First-principles data

## monoclinic ordered AlTeI0.5Br0.5 (space group Cm, monoclinic)
r²SCAN results
I rms vibrational amplitude per axis at 0 K: 5.1 pm
I rms vibrational amplitude per axis at 300 K: 17.7 pm

## rhombohedral ordered CdSe0.2S0.8 (space group R3m, rhombohedral)
r2SCAN with spin–orbit coupling results
intrinsic S at T = 600 K (DOS scattering model): -933 uV/K
intrinsic S at T = 900 K (DOS scattering model): -634 uV/K

## rock-salt CaO
r²SCAN results
high-frequency relative permittivity: 3.52
ε_ion: 10.5
index of refraction: 1.88
optical anisotropy Δn: 0.000
electronic zero-frequency reflectivity R(0): 0.093
α_el: 3.00 Å³ per formula unit
experimental value: electronic permittivity 3.28 (NaCl type), refractive index 1.804 (long-wavelength limit, n infinity)

## BeP2 (space group C2/c), P 2p3/2 core level
HSE results
VBM-referenced binding energy (BE): 128.86 eV

## sinoite (Si2ON2)
r²SCAN results
average total dielectric constant (electronic + ionic): 5.9
average polar optical phonon (POP) energy: 118 meV
mean phonon frequency: 76 meV
experimental value: static permittivity 6.17 (dielectric measurement at 1 MHz)

## monoclinic InSiS3 (space group C2/m, monoclinic)
r2SCAN+rVV10 results
remark: without LO-TO splitting
highest-frequency Γ mode without LO–TO splitting: 581 cm⁻¹

## tetragonal Cu2Te2O5Br2 (space group P-4, tetragonal), T = 300 K
r²SCAN results
lattice thermal conductivity κ_L in the a direction: 0.70 W/(m·K)
lattice thermal conductivity along [010]: 0.70 W/(m·K)
κ_lat (c axis): 1.0 W/(m·K)

## Ba3AgBiO6 (space group R-3c), at 300 K
r²SCAN results
lattice thermal conductivity κ_L in the a direction: 1.3 W/(m·K)
lattice thermal conductivity along [010]: 1.3 W/(m·K)
κ_lat (c axis): 1.9 W/(m·K)